Simulation summary

Compound & Symmetry & Case & measured & Theory & Remark & Volume [Å³/atom] \\
\hline
orthorhombic TiWSi4 & F222 & - & - & DFT (PBEsol) & - & 13.5 \\
CsCl-type MgPd & - & +1% [001] uniaxial strain & unstrained MgPd (Pm-3m): volume 15.78 Å³/atom (diffraction) & DFT (PBEsol) & - & 15.5 \\
monoclinic Pt4SiGe3 & Pm & at p = 6 GPa & - & DFT (PBE) & - & 16.0 \\
orthorhombic Co4NiSi10 & Immm & -1.6% biaxial strain parallel to (001) & - & r2SCAN meta-GGA & - & 12.3 \\
cubic Zn3Bi2 & Pn-3m & - & - & MACE-MPA-0 (machine-learned potential) & - & 28.3 \\
HfZrSi2 & Pmc21 & -0.8% biaxial strain in the (010) plane & - & DFT (PBE) & - & 17.3 \\
WO3 & Pm-3m & - & WO3 (P21/c): volume 13.22 Å³/atom (diffraction) & DFT-LDA & doubtful & 13.3 \\
orthorhombic Ba2SrTi3O9 & Cmmm & +2.4% [100] uniaxial strain & - & DFT (PBE) & - & 12.9 \\
trigonal Ge3N4 & P31c & -1% [0001] uniaxial strain & - & PET-OMat-S+D3(BJ) (machine-learned potential) & - & 12.5 \\
rhombohedral Li2TaNbO6 & R3 & +3% [1-100] uniaxial strain & - & PET-OMAD-S+D3(BJ) (machine-learned potential) & - & 10.4 \\
tetragonal AuTa & P4/mmm & - & - & CHGNet 0.3.0 (machine-learned potential) & - & 17.7 \\
hexagonal BeSe & P6_3/mmc & - & - & DFT (PBEsol) & - & 14.5 \\
cubic Cs2AgSbCl6 & - & - & volume 30.32 Å³/atom (213 K, diffraction) & PET-OMat-S (machine-learned potential) & - & 31.8 \\
tetragonal MgY2O4 & I4/mmm & at p = 4 GPa & - & r2SCAN meta-GGA & - & 11.6 \\
rhombohedral PbMnI4 & R-3m & +0.5% biaxial strain parallel to (0001) & - & PET-OMat-S+D3(BJ) (machine-learned potential) & - & 36.6 \\
orthorhombic CoGe2 & Cmce & - & - & DFT (PBEsol) & - & 14.1 \\
orthorhombic In2AlP2As & Imm2 & - & - & DFT-LDA & - & 23.9 \\
orthorhombic Ti8CN3 & C222 & +2.4% biaxial strain parallel to (001) & - & GFN1-xTB (tight binding) & - & 12.6 \\
rhombohedral Pb2SSe & R-3m & - & - & PET-MAD-S 1.6 (machine-learned potential) & - & 28.1 \\
orthorhombic SiO2 & C222_1 & -3% biaxial strain parallel to (100) & unstrained SiO2 (C2221): volume 15.08 Å³/atom (diffraction) & Vashishta (force field) & - & 13.6 \\
cubic Mg2OsH6 & Fm-3m & +1.5% biaxial strain parallel to (111) & - & PET-OMat-S (machine-learned potential) & - & 8.4 \\
tetragonal Cu2ZnZrS4 & I-42m & -2.25% [001] uniaxial strain & - & PET-OMat-S (machine-learned potential) & - & 20.1 \\
cubic AuAgCd2 & Fm-3m & - & volume 18.35 Å³/atom (diffraction) & optB88-vdW & - & 19.5 \\
tetragonal InLiO & P4/mmm & - & - & DFT (PBE) & - & 14.0 \\